Computed values

At the PBEsol level, copper cobalt tin sulphide (Cu₂CoSnS₄) [No. 121] (remark: not the ground state) shows a volume of 18.7 Å^3/atom. As measured, Cu2CoSnS4 (I-42m) has a volume of 19.63 Å³/atom (diffraction).
According to PBEsol, TiGe [No. 194] has a volume of 20.9 Å^3/atom.